HSE06 on r2SCAN geometries gives an In atom (neighbours O at 2.17, 2.18, 2.18, 2.23, 2.25 and 2.27 Å; nearest metal In at 3.08 Å; 4.69 Å from the defect) at an O vacancy (charge +1; the missing O was bonded to 3 In; nearest metals In at 2.0 Å, In at 2.2 Å, In at 2.3 Å, In at 3.1 Å and In at 3.6 Å) in amorphous In-Ga-Zn oxide (In:Ga:Zn = 10:1:1) (remark: not checked against measurements; a learned potential made the glass; it may ionize in a larger cell; this method's Ga and In couplings were 30 to 70% too small in two measured radicals; the isotropic part lacks core polarization; this form is never the stable one in HSE06) a ¹¹⁵In Fermi contact hyperfine coupling of 138 MHz, a ¹¹⁵In HFCC (smallest-magnitude principal component) of 137 MHz, a ¹¹⁵In A-tensor principal value (middle by absolute value) of 138 MHz and an A<sub>max</sub>(¹¹⁵In) (hyperfine principal value of largest magnitude) of 140 MHz.
r²SCAN predicts that substitutional Ca on the Ir site at the maximum of the generalized stacking fault energy (GSFE) curve for 1/6[11-2] slip on the (111) plane in Ir (space group Fm-3m) (remark: not checked against measurements) has an E<sub>seg</sub> at the site nearest the fault plane, negative for binding of -0.416 eV and a change in fault energy per 1% of sites, estimated for a dilute random solid solution of -21.9 mJ/m².
scalar-relativistic r2SCAN gives a pair of neutral La and Pt atoms in vacuum (lowest electronic state found, classical scattering by the repulsive part of the potential, La striking Pt at rest, by laboratory energy) (remark: not checked against measurements) a cross-section for nuclear stopping at an energy of 171 eV of 454 eV Å², a cross-section for nuclear stopping at an energy of 514 eV of 937 eV Å², a cross-section for nuclear stopping at an energy of 1712 eV of 1880 eV Å² and a cross-section for nuclear stopping at an energy of 5136 eV of 3190 eV Å².
transition-state theory on PBE0-D3(BJ) predicts that the gas-phase reaction Y(nPr)3 → YH(nPr)2 + propene (remark: not checked against measurements; the saddle lies below the separated products) has a log10 k∞ (s⁻¹) at 200 °C of 5.9, a log10 k∞ (s⁻¹) at 300 °C of 7.2 and a log10 k∞ (s⁻¹) at 400 °C of 8.2.
harmonic transition-state theory on RPBE//rev-vdW-DF2 predicts that *SiClI<sub>2</sub> → *SiClI + *I on the Ni/Si-terminated NiSi(111) facet has a log10 of the rate constant of the forward reaction in s⁻¹ at 200 °C of 11.5, a log10 of the rate constant of the forward reaction in s⁻¹ at 300 °C of 11.7 and a log10 of the rate constant of the forward reaction in s⁻¹ at 400 °C of 11.8.
PBEsol (partly with r2SCAN force constants) + T-matrix and Boltzmann transport predicts that a lanthanum substitutional on zinc (LaZn) in GaInO<sub>4</sub>Zn (space group R3m) (ordered model, charge +1, no free-carrier scattering, 1e20 defects/cm³) (remark: the same calculation in r2SCAN missed its lab check on dopants that give free carriers; the defect's scattering is probably a little low; the real, disordered material conducts heat much less well) has a mean defect-induced phonon scattering rate at 0.5 THz of 0.25 ns⁻¹, a mean defect-induced phonon scattering rate at 1 THz of 7.1 ns⁻¹, a mean defect-induced phonon scattering rate at 1.5 THz of 230 ns⁻¹, a mean defect-induced phonon scattering rate at 2 THz of 110 ns⁻¹, a mean defect-induced phonon scattering rate at 3 THz of 78 ns⁻¹ and a mean defect-induced phonon scattering rate at 4 THz of 60 ns⁻¹.
HSE gives an oxygen divacancy (VO–VO) in monoclinic O<sub>2</sub>Zr (charge -1, spin 1/2, on the O site with 4 Zr at a mean 2.21 Å and the O site with 4 Zr at a mean 2.21 Å, about Ci symmetry, nucleus: Zr with 7 O at 2.05 to 2.28 Å, 4.07 Å from the atom with the most spin, mean of 2 alike) (remark: hardly checked against measurements for such a metal; much of the isotropic part may be the PAW potential's error; the isotropic part is numerically unsure by about 3 MHz; the orbital term is left out, and may be large; the isotropic part lacks core polarization) a smallest-magnitude principal value of the ⁹¹Zr hyperfine tensor of -2.21 MHz, an intermediate-magnitude principal value of the ⁹¹Zr hyperfine tensor of -2.48 MHz and a ⁹¹Zr hyperfine interaction tensor eigenvalue of greatest magnitude of -2.64 MHz.
B2GP-PLYP-D3(BJ)//ωB97X-D3(BJ) gives the gas-phase ion-pair formation e⁻ + SiBr(NMe2)3 → Si(NMe2)3⁺ + Br⁻ + e⁻ (remark: not checked against measurements) a thermochemical onset at 0 K of 5.93 eV.
RPBE//rev-vdW-DF2 gives spinel Co<sub>3</sub>O<sub>4</sub> (remark: open d shells are described poorly without a U; only collinear orders in a small cell were searched) a total magnetic moment per formula unit of 0.00 μB and a maximum local magnetic moment of 2.32 μB. In experiments on it, the ordered moment is 3.02 μB (normal spinel, for Co).
r2SCAN+rVV10//rev-vdW-DF2 predicts that the CH<sub>3</sub>C(O)<sub>2</sub>CHC(CH<sub>2</sub>)O* + O* → CH<sub>3</sub>C(O)<sub>2</sub>CHC(CH)O* + OH* step on the (10-15) surface of Ru (remark: not checked against measurements) has a reaction energy E<sub>rxn</sub>, non-interacting separate adsorbates of 0.89 eV.
LAK on r2SCAN geometries gives an In atom (bonded to 5 O and 1 H; to 6 O without the defect; 2.16 Å from the defect) at an O vacancy holding two H (charge +2; as one H on metal and a hydroxyl; the missing O was bonded to 3 In and 1 Zn; nearest metals In at 2.0 Å, In at 2.5 Å, In at 2.6 Å, Zn at 2.6 Å and In at 3.6 Å) in In-Ga-Zn oxide (amorphous, 5:1:3 metal atomic ratio) (remark: such values missed their lab check, which had only other elements; a learned potential made the glass) a ¹¹⁵In C_Q of 185 MHz.
HSE06 on r2SCAN+rVV10 geometries gives a free-standing (010) film of 6 cation layers cut from monoclinic (P21/c) Hf0.5Zr0.5O2 (Hf and Zr in alternate planes, with 2 × (O added as a peroxide) on each face per 27 Å² cell) (remark: not checked against measurements; the k-mesh can miss a band edge) an ionization energy averaged over both surfaces of 8.62 eV, an electron affinity averaged over both surfaces of 3.75 eV and a calculated energy gap (counting any surface states) of 4.87 eV.
PBEsol + Boltzmann transport with a constant relaxation time predicts that L21 AlPd<sub>2</sub>Sc (r2SCAN structure) (remark: the same calculation in r2SCAN missed its lab check on Hall coefficients for a constant mean free path; the lattice has imaginary phonons at 295 K in one or more functionals) has a weak-field ordinary Hall coefficient at 295 K of 0.653 ×10⁻¹⁰ m³/C.
LDA gives wurtzite-structure GaN containing 4.17 at.% lithium and 8.33 at.% hafnium relative to total cations (stress-free, one quasi-random Ga42Hf4Li2N48 cell) (remark: not checked against measurements) a static dielectric tensor component ε<sub>11</sub> = ε<sub>22</sub> at constant strain (3 ∥ c) of 10.20 and a static relative permittivity ε<sub>r</sub> along c at constant strain of 11.63.
r2SCAN molecular dynamics gives the recoil ejection of Cl from the surface of Cu(100), with half a layer of Cl in fourfold hollows (c(2×2)) (kick along the outward normal to the Cl atom, which has 4 Cl-Cu bonds to the surface and is outermost, 1.01 nm² cell at 0 K, one trajectory after a recoil of 3.755 eV) (remark: the fragment may still share charge with the slab where its flight was stopped) an atomic-sphere magnetic moment of the Cl at t = 13.28 fs of 0.00 μB, an atomic-sphere magnetic moment of the Cl at t = 24.74 fs of 0.00 μB, an atomic-sphere magnetic moment of the Cl at t = 40.91 fs of 0.00 μB, an atomic-sphere magnetic moment of the Cl at t = 60.56 fs of 0.00 μB, an atomic-sphere magnetic moment of the Cl at t = 79.95 fs of 0.28 μB and an atomic-sphere magnetic moment of the Cl at t = 106.24 fs of 0.36 μB.
B2GP-PLYP-D3(BJ)//ωB97X-D3(BJ) gives the reaction GeH<sub>2</sub>(OH<sub>2</sub>)(g) → GeH<sub>2</sub>(g) + H<sub>2</sub>O(g) (remark: not checked against measurements) a ΔE<sub>diss</sub>(0 K) of 0.48 eV.
TASK gives Pt2Mo-type Ni<sub>2</sub>V (space group Immm) (remark: not checked against measurements) a Fermi surface area (both spin channels included) of 45.3 Å⁻², a v<sub>F</sub> (Fermi-surface average) of 4.30 ×10⁵ m/s and a density of states at the Fermi level of 0.797 states/(eV atom).
PBE0-D3(BJ)//ωB97X-D3(BJ) predicts that the Cl⁻ + MoO<sub>2</sub>(OH)⁺ ion-pair channel of gas-phase MoO<sub>2</sub>Cl(OH) under electron impact (remark: not checked against measurements) has a thermochemical onset at 0 K of 9.74 eV.
GGA-PBEsol predicts that an interstitial tin atom (Sn<sub>i</sub>) in hexagonal La<sub>2</sub>O<sub>3</sub> (in the lowest form on its migration path) (remark: not checked against measurements) has a V<sub>rel</sub> (q = 0) of 38.3 Å3.
rev-vdW-DF2 predicts that the reaction Pt(Cp)* → Pt* + (Cp)* on Si-terminated PtSi(011) (axes b < a < c) (remark: this method missed its lab check; the saddle has no imaginary mode on a rigid slab) has a forward barrier E<sub>a</sub>,fwd, referenced to the adsorbed reactant of 0.76 eV.
r2SCAN+rVV10 gives the reaction N-H* + HBpin → N-B(pin)* + H2 (HBpin = pinacolborane) on amorphous Si<sub>3</sub>N<sub>4</sub>, surface groups: 4.3 NH<sub>2</sub>/nm² + 4.3 NH/nm² (1.16 nm² cell) (remark: one patch of a glass that a learned potential made; the slab has a lower form) a Bader charge of the reacting B atom at the transition state of 2.30 e.
r²SCAN predicts that an O atom (bonded to 2 Ga and 2 Zn at 1.85 to 2.16 Å) in In-Ga-Zn oxide (amorphous, 1:3:6 metal atomic ratio) (defect-free, quenched sample 4) (remark: such values missed their lab check; a learned potential made the glass; the sign means little, as η is near 1) has a ¹⁷O quadrupolar coupling constant C_Q of -3.57 MHz and a η<sub>Q</sub> of 0.90.
r2SCAN on r2SCAN+rVV10 geometries predicts that reacted Mo(CO)6 (split into C4MoO4 (on Rh) and 2 × CO (on Rh)) on bare Rh(111) (coverage 1.01 per nm²) (remark: other products may be lower) has a Φ (with adsorbate) of 6.01 eV.
PBE0-D4//rev-vdW-DF2 gives solid Hf(C11H19O2)4 (C11H19O2 has SMILES CC(C)C(=O)C=C([O-])CC(C)(C)C) (molecular crystal, space group C2/c, 2 formula units per primitive cell) (remark: the same calculation in rev-vdW-DF2 missed its lab check on differences between like compounds; melting and decomposition are ignored; this method overstates metal-organics' vapor pressures, on average over tenfold; a very soft mode may overstate the entropy and pressure) a common logarithm of the equilibrium vapor pressure in Pa at 25 °C of -5.6, a common logarithm of the equilibrium vapor pressure in Pa at 200 °C of 4.6, a common logarithm of the equilibrium vapor pressure in Pa at 250 °C of 6.2, a common logarithm of the equilibrium vapor pressure in Pa at 300 °C of 7.6 and a T<sub>sub</sub> at a vapor pressure of 1 Torr of 414 K.